{"compound": "Co2OCl2", "space_group": "Fddd", "method": "DFT (r2SCAN)", "volume [Å³/atom]": 15.9}
{"compound": "Ba2ZrO3(TeO3)", "space_group": "R3", "method": "hybrid DFT (HSE06)", "volume [Å³/atom]": 15.8}
{"compound": "Li2ScTl", "space_group": "F-43m", "method": "DFT (r2SCAN)", "volume [Å³/atom]": 19.5}
{"compound": "SrHf3O7", "space_group": "Cm", "method": "DFT (r2SCAN)", "volume [Å³/atom]": 12.8}
{"compound": "Mg2CoH7", "space_group": "Fm-3m", "system": "no spin", "method": "DFT (r2SCAN)", "volume [Å³/atom]": 6.5}
{"compound": "ScF3", "space_group": "P6_3/mmc", "experimental value": "ScF3 (Pm-3m): volume 16.15 Å³/atom (300 K, diffraction)", "method": "r2SCAN+rVV10", "volume [Å³/atom]": 15.2}
{"compound": "BaSn3S4", "space_group": "Pm", "method": "r2SCAN+rVV10", "volume [Å³/atom]": 26.0}
{"compound": "U4ON3", "space_group": "Pm-3m", "method": "DFT (r2SCAN)", "volume [Å³/atom]": 14.5}
{"compound": "Sr2Cu3As4", "space_group": "P-4m2", "method": "DFT (r2SCAN)", "volume [Å³/atom]": 20.2}
{"compound": "L10 NiCu", "method": "DFT (r2SCAN)", "volume [Å³/atom]": 10.9}
{"compound": "Ca2Rh3B", "space_group": "R-3m", "method": "DFT (r2SCAN)", "volume [Å³/atom]": 15.6}
{"compound": "RaN2", "space_group": "C2/c", "method": "DFT (r2SCAN)", "volume [Å³/atom]": 20.2}
{"compound": "BaCaGa4O8", "space_group": "Imm2", "experimental value": "volume 14.01 Å³/atom (293 K, diffraction)", "method": "DFT (r2SCAN)", "volume [Å³/atom]": 13.9}
{"compound": "BaCo2(PO4)2", "space_group": "P2_1/c", "experimental value": "volume 14.37 Å³/atom (298 K, diffraction)", "method": "r2SCAN+U", "volume [Å³/atom]": 14.4}
{"compound": "Tl4MoO5", "space_group": "P31c", "method": "DFT (r2SCAN)", "volume [Å³/atom]": 25.8}
{"compound": "(SF2)(N3S3F3)", "space_group": "P1", "method": "r2SCAN+D4", "volume [Å³/atom]": 16.9}
{"compound": "CaCu2S2", "space_group": "R3m", "method": "hybrid DFT (HSE06)", "volume [Å³/atom]": 21.6}
{"compound": "EuCuScTe3", "space_group": "Cmcm", "method": "r2SCAN+rVV10", "volume [Å³/atom]": 26.8}
{"compound": "Y2RuIrGa2", "space_group": "Pmc2_1", "method": "DFT-PBE", "volume [Å³/atom]": 19.2}
{"compound": "YbCrB4", "space_group": "Cmmm", "method": "DFT (r2SCAN)", "volume [Å³/atom]": 9.6}
{"compound": "CsZnGaAs2", "space_group": "I-4m2", "method": "r2SCAN+rVV10", "volume [Å³/atom]": 25.6}
{"compound": "CuScS2", "space_group": "P3m1", "experimental value": "volume 18.40 Å³/atom (diffraction)", "method": "r2SCAN+D4", "volume [Å³/atom]": 17.9}
{"compound": "Li2Y3Mg", "space_group": "R-3m", "system": "no spin", "method": "DFT (r2SCAN)", "volume [Å³/atom]": 27.1}
{"compound": "rock-salt GeS", "experimental value": "GeS (Pnma): volume 20.54 Å³/atom (diffraction)", "method": "DFT-PBE", "volume [Å³/atom]": 20.1}